Simulation summary

crystal  space group  system  functional  remark  computed band-gap energy [eV]  measured
ordered Sn0.125Ge0.125Si0.75  R3m  -  B3PW91  -  1.23  -
3C-SiC  F-43m  -1% isotropic strain within the (001) plane  HSE06@PBE  -  2.16  unstrained SiC (3C, F-43m): band gap = 2.2 eV (bulk)
TiMo6Al  Pm-3  +3% strain applied along the [111] axis  LAK  -  0.00  -
zincblende CdS  F-43m  -  GW (G0W0@PBE)  -  2.15  band gap = 2.42 eV (sphalerite, 298 K)
zincblende GaN  -  -  GW (G0W0@PBE)  -  2.59  band gap = 3.3 eV (zincblende, 0 K)
ordered Ga1.5Al0.5O3  Cm  -1% isotropic strain within the (001) plane  HSE06@PBE  -  4.59  Ga1.5Al0.5O3 (alloy, monoclinic beta, C2/m): band gap = 5.15 eV (film, XPS energy loss onset)
CuGaSiO4  Cc  +3% isotropic strain within the (001) plane  r2SCAN  -  1.12  -
Cu2O  Pn-3m  -  HSE06  -  2.07  band gap = 2.17 eV (cuprite)
MgVO3  Pm-3m  -  r2SCAN  -  0.00  -
Ga2Se3  R-3c  -  r2SCAN  -  0.00  Ga2Se3 (β, Cc): band gap = 1.96 eV (300 K, indirect, electroabsorption)
Ge3Hf3N8  R3  -  HSE06@PBE  -  2.20  -
ordered HgS0.8Te0.2  I-4m2  (100)-plane biaxial strain: +3%, cell clamped out of plane  PBEsol  -  0.00  -
cubic ZrO2  -  -  optB88-vdW  -  3.33  band gap = 5.8 eV (cubic fluorite, indirect)
Ta2MoN3  P-62m  -  PBE  -  0.00  -
Ga2AlAs3  P3m1  -1.5% isotropic strain within the (0001) plane  PBE0  -  2.26  -
WCrCN  I-4m2  at 6 GPa  PBEsol  -  0.00  -
GeSb2Te4  -  two-dimensional (2D) nanosheet  PBEsol+SOC  -  0.00  -
ordered ZnS0.5Se0.5  R3m  -1.2% strain applied along the [0001] axis  PBE0@PBE  -  3.38  -
Rb3Cl2Br  P-3m1  -  PBE0@PBE  -  6.44  -
ordered WS1.5Se0.5  -  two-dimensional (2D) nanosheet  PBE  -  1.73  -
HfPbO4  P-4m2  at 5 GPa  PBEsol  -  0.54  -
Hg3SeTe2  P-3m1  using the Pb3SeTe2 cell parameters  LDA  -  0.00  -
Ti3Co3Ge2Si  P-6  +1.5% isotropic strain within the (10-10) plane  LDA  -  0.00  -
Si4GeC3  P-43m  -1% isotropic strain within the (001) plane  PBE  -  0.00  -
ordered Cd0.5Hg0.5Se0.25Te0.75  Cm  +3.38% [100]/[010] shear strain  RPBE  doubtful: the gap is so narrow that the bands may be crossed or inverted  0.03  -
Pb3Hf2S7  I4/mmm  -  PBEsol  -  0.51  -
LaNbS4  Cm  at 1 GPa  PBE  -  0.00  -
Pd3AgAuIn  P3m1  on the lattice of Pd3AgCuIn  LDA (VWN)  -  0.00  -
ceria (CeO2)  -  -  PW91  -  1.95  band gap = 3.2 eV (bulk)
YNbO4  P2/c  +1.5% biaxial strain in the (010) plane  PBEsol  -  3.32  unstrained YNbO4 (C2/c): optical gap = 4.3 eV (luminescence excitation spectrum)
VOCl  Pmmn  +1.5% isotropic strain within the (001) plane  r²SCAN+D3(BJ)  -  0.24  unstrained VOCl (Pmmn): band gap = 2.0 eV (bulk)
FePt2Pd  P4/mmm  using the FePt2Ni cell parameters  PBEsol  -  0.00  -